Simulation summary

La₂Pt₃Si (#25) by DFT (PBEsol) => a-axis lattice constant 3.938 Å, b 4.261 Å, lattice constant c 7.737 Å, mass density 11.40 g/cm3, mean nearest-neighbour distance 2.658 Å
ZrCuAg₂ (#119), at the lattice parameters of ZrAuAg₂ by r²SCAN+SOC => calculated band gap 0.00 eV
CsKBe2Br6 (Cm), -1.5% biaxial strain in the (100) plane by hybrid DFT (HSE06) => calculated band gap 5.63 eV
Cs₂SiClBr₅ (#107) by PET-OMAD-S+D3(BJ) (machine-learned potential) (remark: without LO-TO splitting) => top zone-centre optical mode 387 cm-1
Rb2HfF4Cl2 (C2/m) by DFT-LDA => calculated band gap 5.60 eV
Cd₆S₅Te (#8) by DFT (r2SCAN) => calculated band gap 0.70 eV
Li₂CdCl₂Br₂ (#65) by PET-MAD-S 1.6 (machine-learned potential) => shear modulus (VRH average) 12.05 GPa, Young's modulus E in the Hill approximation 31.23 GPa, Poisson's ratio (Voigt–Reuss–Hill average) 0.296, aggregate compressional wave velocity V_P 3.330 km s⁻¹, transverse sound velocity v_t of the polycrystalline aggregate 1.794 km s⁻¹, Debye temperature (elastic) 210.8 K
cesium hexabromotungstate(IV) (#225) by DFT (PBEsol) => shear modulus (VRH average) 6.70 GPa, Young's modulus E in the Hill approximation 17.07 GPa, second-order elastic constant C11 19.01 GPa, second-order elastic constant C12 9.38 GPa, second-order elastic constant C44 8.35 GPa, Poisson's ratio (Voigt–Reuss–Hill average) 0.274
calcium pernitride (#139) by DFT (PBEsol) => electron-phonon resistivity at 300 K 14.9 micro-ohm cm
yttrium oxytelluride (#139), uniaxial strain ∥ [100]: +1.6%, transverse dimensions constant by hybrid DFT (HSE06) => mean nearest-neighbour distance 2.476 Å, shortest O–neighbor distance in the first coordination shell 2.230 Å, largest O–ligand distance in the first coordination shell 2.250 Å
TiCo₃B (#221) by HISS => bulk modulus B_0 272 GPa
LiSc₂NbO₆ (#146) by hybrid DFT (HSE06) => calculated E_g^dir 5.501 eV
B₃PAsSb (#156) by DFT (PBEsol) => m_h* (harmonic average over directions) 0.266 m_e, shear modulus (VRH average) 115.3 GPa, Young's modulus E in the Hill approximation 268.1 GPa, second-order elastic constant C11 293.9 GPa, second-order elastic constant C12 55.29 GPa
NaSc₂BiO₆ (#146) by WC (remark: doubtful: it includes the strain energy of another functional's geometry) => E_f -2.37 eV per atom
Hf₂IrSi₂ (#71) by DFT (PBEsol) => Debye temperature (elastic) 386.6 K
Ba₂Rh₂Zn (#166) by PBEsol+DMFT => highest long-lived on-site d-electron moment in the paramagnetic (PM) phase 0.067 Bohr magnetons, max. instantaneous d moment 1.055 Bohr magnetons, quasiparticle mass enhancement factor m*/m_b 1.092
ZrGaIn₂ (#139) by PET-OMAD-S (machine-learned potential) => second-order elastic constant C44 57.75 GPa, Poisson's ratio (Voigt–Reuss–Hill average) 0.233, aggregate compressional wave velocity V_P 4.571 km s⁻¹, transverse sound velocity v_t of the polycrystalline aggregate 2.698 km s⁻¹, Debye temperature (elastic) 327.1 K
CdSc₂O₄ (#227) by v2-sregTM => effective mass of electrons 0.37 m_e
KLiZnO2 (P3m1) by PBEsol+D3 => effective mass of electrons 0.32 m_e
rocksalt titanium mononitride (#225), +1.5% isotropic strain within the (001) plane by PET-MAD-S 1.6 (machine-learned potential) => atomic volume 9.8 Å³ per atom [experiment: unstrained TiN (Fm-3m): volume = 9.51 Å³/atom (diffraction)]
Cu₂CdSiSTeSe₂ (#8) by DFT (PBEsol) => aggregate compressional wave velocity V_P 4.353 km s⁻¹, transverse sound velocity v_t of the polycrystalline aggregate 2.175 km s⁻¹, Debye temperature (elastic) 258.2 K
Li₂InAlSe₄ (#82) by WC => atomic volume 24.7 Å³ per atom
CaPdBi₂O₆ (#146) by DFT (r2SCAN) => effective mass of electrons 0.98 m_e
WMo2 (Cmme) by DFT (PBEsol) => atomic volume 15.5 Å³ per atom
Ba₄Tl₃InBiAs₃ (#8) by DFT (PBEsol) => atomic volume 34.1 Å³ per atom
Ga₂AlN₂P (#44) by DFT (r2SCAN) => E_f -0.65 eV per atom
CsRbBr₂F₂ (#107), pressure: 2 GPa by DFT (PBEsol) => lowest zone-center optical phonon frequency (negative if imaginary) 35.03 cm-1, mean high-frequency relative permittivity 3.075, directionally averaged long-wavelength refractive index 1.754, extraordinary minus ordinary refractive index 0.438
Sc₃ZnAl₂ (#123) by HSEsol => DOS within ~0.2 eV of E_F 0.392 states/eV per atom
SnB₂TiS₆ (#148) by DFT (r2SCAN) => atomic volume 20.1 Å³ per atom
TaSi₅C₆ (#156) by GFN1-xTB (tight binding) => DOS within ~0.4 eV of E_F 0.242 states/eV per atom
MgGa₂Se₃Te (#1) by DFT-LDA => effective mass of electrons 0.16 m_e
Cs2Te (Pnma) by DFT (r2SCAN) => E_f -1.25 eV per atom [experiment: formation enthalpy = -363 kJ/mol (at 298.15 K, by solution calorimetry)]